First-principles data

LaLuAl2O6 [R32]; GGA-PBE; D_calc: 7.257 g/cm^3; avg. NN distance rNN: 1.988 Å; lattice constant a: 5.327 Å; c lattice constant: 12.96 Å
CsLiMn3O6 [C2]; GGA-PBEsol; D_calc: 4.720 g/cm^3; avg. NN distance rNN: 1.976 Å; lattice constant a: 5.578 Å; b lattice parameter: 8.385 Å; c lattice constant: 6.130 Å; conventional-cell β: 100.5 degrees
layered hexagonal MgMoN₂; LDA; D_calc: 6.461 g/cm^3; avg. NN distance rNN: 2.114 Å; lattice constant a: 2.863 Å; c lattice constant: 10.74 Å; Mg-site bond length averaged over the 6 nearest neighbours: 2.161 Å; vs experimental value: a = 2.911, c = 10.55 Å (298 K, diffraction)
WS3 [P4/nmm]; GGA-PBEsol; D_calc: 3.990 g/cm^3; avg. NN distance rNN: 2.211 Å; lattice constant a: 6.310 Å; c lattice constant: 5.853 Å; average distance from the S site to its first coordination shell: 2.267 Å
Sr3NCl3 [Pm-3m]; GGA-PBEsol; D_calc: 3.511 g/cm^3; avg. NN distance rNN: 2.830 Å; lattice constant a: 5.659 Å; N-site bond length averaged over the 6 nearest neighbours: 2.830 Å
ordered Mg₀.₂₅Zn₀.₇₅S [P3m1]; GGA-PBEsol; D_calc: 3.612 g/cm^3; avg. NN distance rNN: 2.334 Å; lattice constant a: 3.832 Å; c lattice constant: 12.60 Å; Mg-site bond length averaged over the 4 nearest neighbours: 2.405 Å
AuNiCd₂Pb₂ [F222]; GGA-PBE; D_calc: 11.06 g/cm^3; avg. NN distance rNN: 2.877 Å; lattice constant a: 5.444 Å; b lattice parameter: 9.918 Å; c lattice constant: 9.955 Å; Ni-site bond length averaged over the 10 nearest neighbours: 2.908 Å
hexagonal close-packed iridium; GGA-PBE; D_calc: 21.96 g/cm^3; avg. NN distance rNN: 2.732 Å; lattice constant a: 2.747 Å; c lattice constant: 4.450 Å; Ir-site bond length averaged over the 12 nearest neighbours: 2.739 Å; vs experimental value: Ir (Fm-3m): density 22420 kg/m³ (at STP)